DFT results

With r²SCAN, we obtain for Lu1 Ni1 in Cmcm, #63 a shear modulus of 29 GPa and a Young's modulus of 79 GPa.
With r2SCAN+rVV10, we obtain for F6 Ni1 U1 in R-3, #148 a shear modulus of 19 GPa and a Young's modulus of 48 GPa.
Calculations on La1 Pb1 Zn1 in P6<sub>3</sub>/mmc, #194 with r²SCAN yield a shear modulus of 40 GPa and a Young's modulus of 97 GPa.
Calculations on K2ReBr6 in I4/m with r2SCAN+rVV10 yield a shear modulus of 7 GPa and a Young's modulus of 18 GPa.
With r²SCAN, we obtain for Hg2 Sr1 in P6/mmm, #191 a shear modulus of 15 GPa and a Young's modulus of 41 GPa.
With r²SCAN, we obtain for Co1 Ga4 Re1 in F222, #22 a shear modulus of 87.6 GPa and a Young's modulus of 225 GPa.
With r²SCAN, we obtain for B2 Ir3 Y1 in P6/mmm, #191 a shear modulus of 134 GPa and a Young's modulus of 344 GPa.
With r²SCAN, we obtain for B2 Co2 U1 in I4/mmm, #139 a shear modulus of 123 GPa and a Young's modulus of 289 GPa.
With r2SCAN+U, we obtain for bismuth iron garnet (Bi<sub>3</sub>Fe<sub>5</sub>O<sub>12</sub>) a shear modulus of 56 GPa and a Young's modulus of 147 GPa.
Calculations on CsCl-type VFe with GGA-PBE yield a shear modulus of 62 GPa and a Young's modulus of 170 GPa. As measured, it has a shear modulus of 65.6 GPa (ultrasonic pulse-echo).
With GGA-PBE, we obtain for B2 Ir2 La1 in Fddd, #70 a shear modulus of 54 GPa and a Young's modulus of 148 GPa.
Calculations on C1 Ca1 Ga1 Sc2 in P4/mmm, #123 with r²SCAN yield a shear modulus of 59 GPa and a Young's modulus of 142 GPa.
Calculations on BaTa2Se4 in P-6m2 with r2SCAN+rVV10 yield a shear modulus of 36.2 GPa and a Young's modulus of 93 GPa.
With r²SCAN, we obtain for Al2 Ni3 in R-3m, #166 a shear modulus of 62.4 GPa and a Young's modulus of 168 GPa.
With r²SCAN, we obtain for AlB2-type MnB2 in P6/mmm a shear modulus of 166 GPa and a Young's modulus of 388 GPa.
With r²SCAN, we obtain for Ru2 Se4 Si1 in Fd-3m, #227 a shear modulus of 38 GPa and a Young's modulus of 99 GPa.